Calculated properties

RbZnF3 (P63/mmc) was studied in r2SCAN meta-GGA, where its atomic volume equals 16.1 Å^3/atom. F₃RbSn (R3m) was studied in r2SCAN meta-GGA, where its atomic volume equals 26.0 Å^3/atom. Measurements on F3RbSn (P21/c) find a volume of 20.64 Å³/atom (296 K, diffraction). Within r2SCAN meta-GGA, yttrium metaborate (P6₃/m) is found to have an atomic volume of 15.3 Å^3/atom. NbP (P-6m2) was studied in r2SCAN meta-GGA, where its atomic volume equals 16.0 Å^3/atom. BiNi₂Te (P-6m2) was studied in r2SCAN meta-GGA, where its atomic volume equals 18.7 Å^3/atom. Cd₂LaMg (Fm-3m) was studied in r2SCAN meta-GGA, where its atomic volume equals 25.6 Å^3/atom. K3Si3B2O10Cl (I-4) was studied in r2SCAN meta-GGA, where its atomic volume equals 13.7 Å^3/atom. Within r2SCAN meta-GGA, AlBi₂O₆Sc (R3) is found to have an atomic volume of 12.4 Å^3/atom. Within r2SCAN meta-GGA, As₂MgO₁₀Ti₂ (P2₁/c) is found to have an atomic volume of 12.5 Å^3/atom. CdH₂LaNi (P6₃/mmc) was studied in r2SCAN meta-GGA, where its atomic volume equals 14.8 Å^3/atom. AsCaCu (P6₃/mmc) was studied in HSE06 hybrid DFT, where its atomic volume equals 20.1 Å^3/atom. Within r²SCAN+rVV10, AuCs₂I₆Sc (P4/mmm) is found to have an atomic volume of 40.4 Å^3/atom.